Calculations on Sn3S2Se3Te (space group No. 8) with PBE+D3(BJ) (remark: doubtful) yield a density of states within about 0.2 eV of the Fermi level of 0.096 states/eV per atom.

With vdW-DF-cx, we obtain for N substituting for C in a sheet of Nb2CS2 (14.3% N) a work function of 5.55 eV.

Calculations on the (111) facet of antifluorite Li2O (film 10.7 angstroms in thickness) with PBE yield a computed band gap of 2.95 eV. Experiment gives bulk Li2O (Fm-3m) a band gap of 8.0 eV (single crystal).

With PBE, we obtain for the (11-20) facet of SiGe (space group No. 166) (d_slab = 5.9 Å, hydrogen termination) (remark: doubtful: it includes the strain energy of another functional's geometry) a surface energy relative to the bulk and H2 molecules of 0.220 J/m².

Calculations on the (11-20) facet of CuPt-ordered GaAlAs2 (film 8.1 angstroms in thickness) with PET-OMat-S (machine-learned potential) yield a surface energy of 0.63 J/m2.

Calculations on the (010) surface of ScGe (space group Cmcm) (15.2 Å film) with PBE yield a density of states within about 0.2 eV of the Fermi level of 0.550 states/eV per atom.

With PBEsol+D3(BJ), we obtain for the (110) surface of zinc-blende AlP (space group F-43m) (7.7 Å film) (remark: doubtful: it includes the strain energy of another functional's geometry) a surface energy of 1.27 J/m2.

With PBE, we obtain for Br substituting for Se (site 1 of 2) in Cd3S2Se (space group P3m1) (1 in 6) a substitution energy of 0.46 eV.

Calculations on a film with its surfaces parallel to the (0001) planes of AuAg3 (approximately 9 Å thick) with PBEsol (remark: doubtful) yield a density of states within about 0.2 eV of the Fermi level of 0.195 states/eV per atom.

With r2SCAN, we obtain for Au a density of states within about 0.4 eV of the Fermi level of 0.308 states/eV per atom, a shear modulus (Hill average) of 19.09 GPa, a Young's modulus (Hill average) of 54.99 GPa, an elastic constant C11 of 168.3 GPa, an elastic constant C12 of 145.1 GPa and an elastic constant C44 of 26.68 GPa. Experimentally, it has a shear modulus of 27 GPa (fcc), a Young's modulus of 80 GPa (fcc, 293 K), a C11 of 186 GPa (fcc), a C12 of 163 GPa (single crystal, 300 K) and a C44 of 42 GPa (fcc).

Calculations on a two-dimensional crystal of GeBi2Te4 (space group No. 160) (2 monolayers) with LDA yield a cleavage energy of 0.37 J/m2.

With PBEsol, we obtain for a F atom occupying an O lattice site (F_O) (4-fold site) in A-type La2O3 (on 1 of 18 sublattice sites) a computed widest gap near the Fermi level of 3.810 eV and a computed gap between filled and empty levels of 0.000 eV. Experimentally, undoped La2O3 (P-3m1) has a band gap of 5.7 eV.

With PBE+D3(BJ), we obtain for TaNbW2S8 (space group Pmm2) (remark: doubtful) a density of states within about 0.4 eV of the Fermi level of 0.414 states/eV per atom.

Calculations on the (11-20) facet of In2ScAlAs4 (space group No. 156) (film 10.6 angstroms in thickness) with LDA yield an ionization energy of 5.10 eV.

Calculations on Na4Mg2Se3S (space group No. 42) with PBEsol+D3(BJ) (remark: doubtful) yield a hole mass (harmonic mean over directions) of 0.950 m_e.

With r2SCAN, we obtain for a neutral Mo vacancy defect (v_Mo) in Ti2Mo2CN (space group No. 119) (30-atom host supercell) a density of states within about 0.4 eV of the Fermi level of 0.589 states/eV per atom.

With WC, we obtain for the (10-10) facet of AgNiSn2 (space group No. 164) (film 3.6 angstroms in thickness) a computed band gap of 0.00 eV.

With r2SCAN+rVV10, we obtain for a neutral La vacancy in rhombohedral LaOF (space group R-3m) (24-atom cell, from the pure elements) a formation energy of 14.95 eV.

With PBE+D3(BJ), we obtain for a neutral Ga vacancy defect (v_Ga) (site 2 of 2) in InGa2Al3N6 (space group No. 8) (36-atom host supercell) a net spin moment of the cell of 3 μB and a largest spin moment on one atom of 0.476 μB.

With PET-MAD-S 1.6 (machine-learned potential), we obtain for a neutral As-on-Ga antisite defect (As_Ga) (site 2 of 4) in In3Ga4P5As2 (space group No. 8) (28-atom supercell, elemental reference states) a formation energy of 2.28 eV.

Calculations on a two-dimensional crystal of BAs (space group No. 156) (2 monolayers) with LDA yield a mean electron effective mass of 0.32 m_e.

With LDA, we obtain for CdCl2 (space group No. 115) a hole mass (harmonic mean over directions) of 0.802 m_e.

With PW91, we obtain for the (100) facet of TaW (space group No. 12) (film 11.2 angstroms in thickness) a work function of 4.07 eV.

With LDA, we obtain for Sc2HfZrCo4In2 (space group No. 38) a density of states within about 0.4 eV of the Fermi level of 0.979 states/eV per atom and an energy of mixing from ScZrCo2In and ScHfCo2In in the Cmmm structure of 0.270 meV/atom.

Calculations on the (10-10) facet of ZnO (film 11.2 angstroms in thickness) with LDA yield a computed band gap of 1.11 eV. Measurements on bulk ZnO (wurtzite, P63mc) find a band gap of 3.37 eV (bulk).

Calculations on the (101) facet of CuAl2-type Zr2Rh (film 8.4 angstroms in thickness) with PBEsol yield a work function of 3.80 eV.

With PW91, we obtain for HfTaMoNb2C5 (space group Imm2) a formation energy of -0.61 eV/atom.

With AM05, we obtain for P substituting for Te (next to 1 Mg and 3 Zn) in MgZn2Te3 (space group P3m1) (16.7% P) a computed widest gap near the Fermi level of 1.003 eV and a computed gap between filled and empty levels of 0.000 eV.

Calculations on Sb substituting for Se in a sheet of W3S4Se2 (25% Sb) with PBE yield a height between the outermost atoms of 3.673 Å, a mean distance from the doped site to its 3 nearest neighbours of 2.803 Å and a change in area per atom of -0.130 %.

Calculations on a Mo atom occupying a Ta lattice site (Mo_Ta) in C15 TaCo2 (space group No. 227) (25% Mo doping) with PBE (remark: doubtful) yield a net spin moment of the cell of 2.288 μB.

Calculations on a sheet of InSe (space group R3m) (3 layers) with PBE+D3(BJ) yield an ionization energy of 5.48 eV.

Calculations on the (11-20) facet of SnSi5 (space group No. 156) (d_slab = 7.9 Å, hydrogen termination) with LDA yield a computed band gap of 1.09 eV.